{"formula": "cubic KBH4", "sg": "F-43m, No. 216", "case": "+2% strain applied along the [110] axis", "xc": "PBE", "lowest q = 0 optical phonon frequency ν_opt (minus sign if imaginary) [1/cm]": 153.0, "direction-averaged optical dielectric constant": 2.286, "n∞ (orientational average)": 1.512, "experiment": "unstrained KBH4 (cubic, F-43m): refractive index = 1.494 (at 589 nm)"}
{"formula": "TiMo2SnS8", "sg": "C2/m, No. 12", "case": "+2.25% strain along the [100] axis, no transverse cell relaxation", "xc": "PBEsol", "N(E) within ~0.4 eV of EF [states/eV per atom]": 0.483, "E_strain [meV atom⁻¹]": 2.610, "uniaxial stress (+ tensile, − compressive) [GPa]": 1.873}
{"formula": "WO3", "sg": "Pm-3m, No. 221", "xc": "revPBE", "remark": "doubtful: it includes the strain energy of another functional's geometry", "E_form [eV atom⁻¹]": -1.97, "experiment": "formation enthalpy = -843 kJ/mol (ReO3 type)"}
{"formula": "chalcopyrite ZnGeAs2", "xc": "r2SCAN", "calculated energy gap [eV]": 0.63, "experiment": "band gap = 1.16 eV (thermal gap, extrapolated to 0 K, conductivity)"}
{"formula": "wurtzite GaP", "sg": "P63mc", "xc": "PBE", "polycrystalline longitudinal elastic wave velocity vl [km/s]": 5.994, "transverse acoustic velocity vT in polycrystalline form [km/s]": 3.558, "Debye temperature from elastic constants [K]": 426.2, "experiment": "GaP (F-43m): longitudinal speed of sound = 6.32 km/s (298 K), transverse speed of sound = 3.75 km/s, Debye temperature = 446 K (300 K)"}
{"formula": "tetragonal Ruddlesden-Popper Sr3Hf2O7", "xc": "revPBE", "calculated energy gap [eV]": 3.64}
{"formula": "ordered Si0.5Ge0.25Sn0.25", "sg": "R3m, No. 160", "xc": "PBEsol", "E_form [eV atom⁻¹]": 0.11}
{"formula": "3C-Ag", "xc": "r2SCAN", "atomic volume [Å3/atom]": 17.3, "experiment": "volume = 17.05 Å³/atom (293 K, diffraction)"}
{"formula": "NaCo4Sb12", "sg": "Im-3, No. 204", "xc": "PBEsol", "atomic volume [Å3/atom]": 21.8}
{"formula": "W2Hf3C5", "sg": "I-4m2, No. 119", "xc": "PBEsol", "remark": "doubtful: the average over energy may be far from the value at the Fermi level itself, and can even change the other way", "N(E) within ~0.2 eV of EF [states/eV per atom]": 0.357}
{"formula": "VTaO4", "sg": "Cmmm, No. 65", "case": "+2.4% strain applied along the [001] axis", "xc": "r2SCAN", "net magnetization [μB per atom]": 0.33}
{"formula": "Mg3S2Se", "sg": "P-3m1, No. 164", "case": "+2% biaxial strain parallel to (11-20), zero out-of-plane strain", "xc": "GLLB-SC", "calculated energy gap [eV]": 4.03}